AgAuSn [F-43m]
functional: DFT-PBEsol
C44: 10.19 GPa
νH: 0.461
vL (polycrystal): 3.037 km/s
transverse acoustic velocity vT in polycrystalline form: 0.814 km/s
elastic Debye temperature θD: 99.03 K

AlSn [P-6m2]
functional: DFT-r2SCAN
density ρ: 5.463 g/cm3
mean distance to the closest neighbouring atom: 2.947 Å
lattice parameter a: 3.206 Å
cell parameter along the c axis: 14.93 Å
average Al-site bond length (12 nearest neighbors): 3.041 Å

AlBa2O4 [I4/mmm]
functional: DFT-r2SCAN
density ρ: 5.927 g/cm3
mean distance to the closest neighbouring atom: 2.162 Å
lattice parameter a: 3.942 Å
cell parameter along the c axis: 13.18 Å
average Al-site bond length (6 nearest neighbors): 1.952 Å

Ba3LiMg4 [P4/mmm]
functional: PET-MAD-S 1.6 (machine-learned potential)
bulk modulus K: 15 GPa

As2FeNiZr4 [Pm]
functional: MACE-MPA-0 (machine-learned potential)
bulk modulus K: 130 GPa

Al3Ta2 [Cmcm], pressurized to 15 GPa
functional: PET-OMat-S (machine-learned potential)
volume per atom: 15.1 Å³ per atom

Cu2GeO3 [Cc]
functional: DFT-r2SCAN
lattice parameter a: 5.461 Å
b-axis length: 10.63 Å
cell parameter along the c axis: 5.391 Å
density ρ: 5.517 g/cm3
mean distance to the closest neighbouring atom: 1.819 Å
β angle of the conventional unit cell: 107.6 °

Pb4Hf3O10 [I4/mmm]
functional: DFT-PBEsol
remark: without LO-TO splitting
highest Γ-point phonon frequency: 751 1/cm

Hf5S2Se6Te2 [P3m1]
functional: DFT (LDA)
remark: doubtful: it includes the strain energy of another functional's geometry
formation enthalpy: -1.29 eV atom⁻¹

AgCu3Ge2S4Se2 [P1]
functional: DFT-r2SCAN
direction-averaged hole mass mh (harmonic mean): 0.288 m_0

Mo2RhAl [P4/mmm]
functional: OFR2
volume per atom: 14.6 Å³ per atom

Cr2Hf4IrRh [P4/mmm]
functional: DFT-PBEsol
volume per atom: 16.3 Å³ per atom

CoPd [Pm-3m]
functional: PET-OMat-S (machine-learned potential)
formation enthalpy: 0.19 eV atom⁻¹

Pb5S3Se2SnTe [Cm]
functional: DFT-r2SCAN
calculated min. direct gap: 0.673 eV

LiMnBi [P4/nmm]
functional: PET-OMat-S (machine-learned potential)
formation enthalpy: 0.06 eV atom⁻¹

Mg3Cd2HgSe6 [P3m1]
functional: DFT-HSE06
volume per atom: 27.7 Å³ per atom

PtPdAgGa [P4mm]
functional: PET-OMAD-S (machine-learned potential)
remark: without LO-TO splitting
highest Γ-point phonon frequency: 223 1/cm

AgGaTi [P6_3/mmc], (0001) in-plane biaxial strain of +0.5%
functional: DFT-r2SCAN
D(E) averaged from about 0.2 eV below to about 0.2 eV above EF: 0.865 states/eV per atom
mean in-plane normal stress in the tension-positive convention: 1.349 GPa

Na2PtC6N6 [P-31m], +0.5% biaxial strain in the (0001) plane
functional: DFT-r2SCAN
electron band mass: 3.45 m_0

HfV2SSe5 [P3m1]
functional: DFT-r2SCAN
net spin moment: 0.24 Bohr magnetons per atom

F6NaRhSr [P312]
functional: PET-MAD-S 1.6 (machine-learned potential)
C44: 36.59 GPa
νH: 0.344
vL (polycrystal): 4.579 km/s
transverse acoustic velocity vT in polycrystalline form: 2.232 km/s
elastic Debye temperature θD: 302.1 K

CuIrNbRu [Pmmm], under biaxial strain of +2.4% in the (001) plane, other dimensions fixed
functional: vdW-DF
D(E) averaged from about 0.2 eV below to about 0.2 eV above EF: 1.033 states/eV per atom
mean Fermi velocity ⟨vF⟩: 2.681 10⁵ m/s
energy difference ΔE with respect to the unstrained lattice: 24.35 meV atom⁻¹
mean in-plane normal stress in the tension-positive convention: 10.28 GPa

Cu2GeTe3 [Imm2], +1% uniaxial strain along [001]
functional: PET-MAD-S 1.6 (machine-learned potential)
volume per atom: 26.9 Å³ per atom

Nb5Si3 [I4/mcm], pressurized to 4 GPa
functional: MACE-MPA-0 (machine-learned potential)
volume per atom: 15.9 Å³ per atom
experiment: Nb5Si3 (I4/mcm) at ambient pressure: volume = 16.03 Å³/atom (diffraction)

PbSe2Te4Zn5 [P3m1], constrained to the HgZn5Se2Te4 lattice
functional: PBEsol0
calculated E_gap: 2.02 eV

Mo6PbSn [P4/mmm]
functional: rMS-RPBEl
D(E) averaged from about 0.2 eV below to about 0.2 eV above EF: 0.953 states/eV per atom

Sc2TiO [P63/mmc]
functional: PBEsol+DMFT
largest persistent d-electron local moment in the paramagnet: 0.191 Bohr magnetons
maximum instantaneous local moment of a d shell: 1.681 Bohr magnetons
quasiparticle mass renormalisation: 1.109

C16H8F6O6S2 [P-1], at 6 GPa
functional: r²SCAN+D3(BJ)
remark: doubtful: the cell isn't fully relaxed
volume per atom: 9.0 Å³ per atom
experiment: C16H8F6O6S2 (P-1) at ambient pressure: volume = 11.34 Å³/atom (100 K, diffraction)

Mg2SSeTe6Zn6 [Cm]
functional: SevenNet-l3i5 (machine-learned potential)
bulk modulus K: 45 GPa

ZrTa3C4 [C2/m]
functional: PET-OMAD-S (machine-learned potential)
bulk modulus K: 284 GPa

Ag5F2O4P [Amm2], uniaxial [100] strain of -3%
functional: DFT-PBEsol
energy difference ΔE with respect to the unstrained lattice: 2.967 meV atom⁻¹
uniaxial tensile stress (negative in compression): -2.446 GPa

AgBiCl6Cs2 double perovskite [Fm-3m], under biaxial strain of -2.25% in the (001) plane, other dimensions fixed
functional: SCAN+rVV10
direction-averaged hole mass mh (harmonic mean): 0.400 m_0